First-principles data

| Compound | Symmetry | Method | Average volume per atom [Å^3/atom] | observed |
|---|---|---|---|---|
| CuBS$_{2}$ | Pmc2$_{1}$, #26 | DFT-r2SCAN | 14.1 | - |
| LiGaZrSn$_{2}$Ta$_{2}$O$_{13}$ | P2$_{1}$, #4 | DFT-HSE06 | 11.3 | - |
| S$_{3}$O$_{8}$ | P1, #1 | HSEsol | 17.5 | - |
| Sr$_{2}$CuRuO$_{6}$ | Cm, #8 | DFT-r2SCAN | 11.9 | - |
| Rh2Pd5Au6Hg2Cd12 | Cmmm | DFT-r2SCAN | 18.0 | - |
| MgHf$_{2}$N$_{3}$F | R$\bar{3}$m, #166 | r2SCAN+rVV10 | 11.4 | - |
| LiRh$_{2}$O$_{4}$ | P2/m, #10 | r2SCANh | 10.8 | - |
| Y3Th5Co5Si9 | Amm2 | DFT-r2SCAN | 20.7 | - |
| Ca$_{3}$Sc$_{4}$O$_{9}$ | Amm2, #38 | DFT-r2SCAN | 12.1 | - |
| EuYRh$_{6}$B$_{4}$ | Pmmm, #47 | DFT-r2SCAN | 13.2 | - |
| Li$_{3}$SbO$_{4}$ (lithium orthoantimonate) | I$\bar{4}$3m, #217 | DFT-r2SCAN | 9.4 | Li3SbO4 (P2/c): volume 9.49 Å³/atom (293 K, diffraction) |
| MgCdGe$_{2}$P$_{4}$ | I$\bar{4}$, #82 | r2SCAN+rVV10 | 22.0 | - |
| Mn$_{2}$GaO$_{6}$ | Pnma, #62 | DFT-r2SCAN | 10.1 | - |
| LiAlTeSe | Pna2$_{1}$, #33 | r2SCAN+rVV10 | 26.3 | - |
| KAgS | Cmcm, #63 | r2SCAN+rVV10 | 25.7 | - |
| Bi$_{4}$As$_{3}$Te | Pm, #6 | r2SCAN+rVV10 | 29.3 | - |